As measured, Ho2O3 (Ia-3) has a shear modulus of 65.54 GPa (polycrystal, sonic resonance) and a Young's modulus of 169.4 GPa (polycrystal, sonic resonance). r2SCAN meta-GGA predicts that hexagonal Ho2O3 has a modulus of rigidity (G) of 55 GPa and an elastic modulus of 148 GPa.

r2SCAN meta-GGA predicts that Hf3H2F10 (P-1, triclinic) has a calculated smallest valence-to-conduction band separation at the same k-point of 3.83 eV.

PBEsol, Reuss's bound at 300 K gives Yb3AuHg2Cd3 (P-62m, hexagonal) a PBEsol-calculated K_Reuss at 300 K of 53 GPa.

r2SCAN meta-GGA predicts that Na4Sn4(C2O4)3F6 (P-1, triclinic) has a ΔH_f of -1.8 eV/atom.

r2SCAN meta-GGA predicts that LiBeN (P2_1/c, monoclinic) has a ΔH_f of -1.0 eV/atom.

DFT (PBEsol) gives LiPaO3 (R3c, rhombohedral) a density of 7.31 g/cc.

r2SCAN meta-GGA predicts that Rb10Cu7Hg5Te20 (P-4m2, tetragonal) (wavelength: 555, thickness: 200) has a smallest principal plasma frequency ħω_p of 0.01 eV, an ω_p,mid/ω_p,max (principal values) of 1, an energy width ΔE of the transparent range above the lowest plasmon resonance of 0.13 eV, a R(555 nm) of 22 %, a plasmonic quality factor −ε_1/ε_2 at 555 nm of 0.00 and a L* of 52.

r2SCAN meta-GGA predicts that BaBe2(PO4)2 (P-3, trigonal) has a mean atomic volume of 13 A^3/atom.

r²SCAN with independent particles and r²SCAN's gap, at long wavelengths gives chalcopyrite ZnSnAs2 a zero-frequency birefringence at the independent-particle level of 0.031 and a n(0) (IPA) of 3.79.

DFT (PBEsol) gives LaRhIn (P-62m, hexagonal) a mean atomic volume of 22 A^3/atom.

r2SCAN meta-GGA gives CsTa(BO3)2 (R3m, rhombohedral) an E_hull (compound itself excluded from the hull) of 49 meV per atom.

r2SCAN meta-GGA gives SnPO3 (P2_1/c, monoclinic) a mean atomic volume of 21 A^3/atom.

r2SCAN meta-GGA gives KRh2B2 (I4/mmm) a bulk resistivity at room temperature of 21 μΩ cm.

r2SCAN meta-GGA predicts that CsPbF3 (R3c, rhombohedral) has a static k value of 14.

r²SCAN+rVV10 gives LiLu2Te3 (Immm) a density of 7.65 g/cc, an E_hull (compound itself excluded from the hull) of 15 meV per atom, a cohesive energy E_c of 4.45 eV/atom and a D(E_F) of 0.32 per eV per atom.

r2SCAN meta-GGA gives NbVO5 (P4, tetragonal) (remark: without LO-TO splitting) a highest-frequency Γ mode without LO–TO splitting of 980 1/cm.